Computed values

Crystal, Symmetry, System, Functional, Remark, Result, expt.
AgIn3, R-3m, -, r2SCAN meta-GGA, -, volume 24 A^3/atom, -
TiNb3S6, P6322, -, "r2SCAN, for the best-conducting or the mean polarisation", -, photon energy at which the interband ε2 reaches 1 for the best-conducting or the mean polarization 0.35 eV, -
As4Ba3Li4, Immm, -, r2SCAN+rVV10, -, volume 24 A^3/atom, -
Ge2W, I4/mmm, -, r2SCAN meta-GGA, -, ΔEf 0.1 eV per atom, -
Br4CsSTa, C2, -, r2SCAN meta-GGA, -, crystal density 4.54 g cm⁻³; energy relative to competing phases 16 meV per atom; E_coh per atom 3.81 eV per atom, -
AgAlTe2, I-42d, -, fully quasi-harmonic phonons in HSE06 (with r2SCAN's k-mesh correction), -, directionally averaged coefficient of linear thermal expansion at 300 K from HSE06 within the full quasiharmonic approximation 9.1 ppm/°C, -
In2S3, I41md, -, r2SCAN+rVV10, -, bulk modulus B0 21 GPa, "In2S3 (I41/amd): bulk modulus = 63 GPa (powder, high-pressure X-ray diffraction)"
Sr2PdIn3, P3m1, -, r2SCAN meta-GGA, -, crystal density 5.98 g cm⁻³; energy relative to competing phases 89 meV per atom; D(EF) 0.53 per eV per atom, -
Hf3O8Sr2, C2/m, -, r2SCAN meta-GGA, -, bulk modulus B0 119 GPa, -
As2Hf, Pnma, -, r2SCAN+rVV10, -, bulk modulus B0 125 GPa, -
CaGeO3, P-1, -, r2SCAN meta-GGA, -, "lattice thermal conductivity κa at 300 K from r2SCAN BTE calculations 1.98 W m-1 K-1; b-axis lattice thermal conductivity at 300 K from the Boltzmann transport equation with r2SCAN 2.12 W m-1 K-1; c-axis phonon thermal conductivity κph at T = 300 K (Boltzmann transport equation, r²SCAN meta-GGA) 2.20 W m-1 K-1; phonon MFP at 50% of cumulative κL at 300 K from the Boltzmann transport equation with r2SCAN 18.8 nm; isotropic average of the lattice thermal conductivity tensor at 300 K without isotopic disorder (phonon Boltzmann equation, r2SCAN meta-GGA) 2.17 W m-1 K-1; 4ph scattering rate Γ_4ph normalised by the total rate for heat-carrying modes at 300 K (BTE with r2SCAN force constants) 11.9 %", -
MgSn(BO3)2, R-3, -, r2SCANh, -, ΔEf -2.5 eV per atom, -
Fe2Ge2Y, I4/mmm, -, r2SCAN meta-GGA, -, volume 17 A^3/atom, -
NbPSe, Immm, -, "r2SCAN, from the optical spectrum", -, free-carrier plasma energy 2.98 eV, -
Cl7F3Sb2, C2, -, HSE06 hybrid DFT, -, calculated min. direct gap 3.15 eV, -
Ta8Ru, R-3, (10-10) surface, r2SCAN+rVV10, -, surface energy 3.0 J m-2, -
Fe8Mn, I4/mmm, (110) face, r2SCAN meta-GGA, -, surface energy 2.3 J m-2, -
BaCdO2, Pnma, -, a thermal average over PBEsol's bands (fitted to HSE06's), -, electron conductivity mass m*c from the HSE06 band structure 0.347 m₀, -
Sn3Ti2, P4/m, -, r2SCAN meta-GGA, -, "maximum on-site magnetic moment 0.61 μ_B; net magnetization 0.00 T; Fermi-level spin polarization magnitude 0.00 %; lowest energy among non-FM spin configurations, referenced to FM -8 meV per magnetic atom", -
LaNaNb4O12, I4/mmm, -, r2SCAN meta-GGA, -, high-frequency dielectric constant ε∞ (r2SCAN) 5.50, -
Al6O11Sr2, Pnnm, (011) face, r2SCAN+rVV10, may be polar, surface energy 2.0 J m-2, -
Ag3Pd6Sn, P2/m, temperature: 300, Boltzmann equation in r2SCAN, "without scattering by electrons; metallic, and in good metals electrons carry most of the heat; the lattice part leaves out scattering by electrons, so may be too high", orientation-averaged phonon thermal conductivity at 300 K from r²SCAN Boltzmann transport calculations 3.57 W m-1 K-1; r2SCAN BTE phonon thermal conductivity κph in the direction of poorest heat conduction at 300 K 3.28 W m-1 K-1; highest-to-lowest directional ratio of lattice thermal conductivity κl at 300 K obtained by solving the BTE with r2SCAN force constants 1.18, -
BiScSe2, R-3m, -, r2SCAN+rVV10, -, G-modulus 18 GPa; E 49 GPa, -
CrF3, R-3c, -, r2SCAN meta-GGA, -, calculated bandgap energy 3.0 eV, -